Computed values

Crystal, Space group, Case, Functional, Result, expt.
tetragonal ThRu₂Ge₂, "I4/mmm, #139", -, DFT (r2SCAN), lattice constant a 4.287 Å; lattice parameter c 9.921 Å, -
orthorhombic ordered Ba₀.₅Sr₀.₅Si₂, "C222₁, #20", -, DFT-PBE, θD from elastic constants 335.0 K, -
NaCl-type scandium antimonide, -, -, PET-MAD-S 1.6 (machine-learned potential), enthalpy of formation -1.13 eV atom⁻¹, "formation enthalpy -224 kJ/mol (298 K, direct synthesis calorimetry)"
B2 ScRu, -, "(110)-oriented surface, 13.6 Å film", DFT (r2SCAN), workfunction 4.15 eV, -
orthorhombic silver tetrafluoroborate, "Cmcm, #63", -, AM05, calculated energy gap 3.31 eV, -
NbC, F-43m, "(110) surface, 6.8 Å film", DFT-PBE, D(E) averaged from about 0.2 eV below to about 0.2 eV above EF 0.327 states/eV per atom, -
monoclinic ordered Bi₂S₁.₅Se₁.₅, "C2/m, #12", -, MACE-MPA-0+D3(BJ) (machine-learned potential), incompressibility 35 GPa, -
wurtzite ZnO, P63mc, "(10-10) surface, 11.2 Å film", DFT (r2SCAN), calculated minimum direct band gap 1.266 eV, bulk ZnO (P63mc): band gap 3.44 eV (0 K)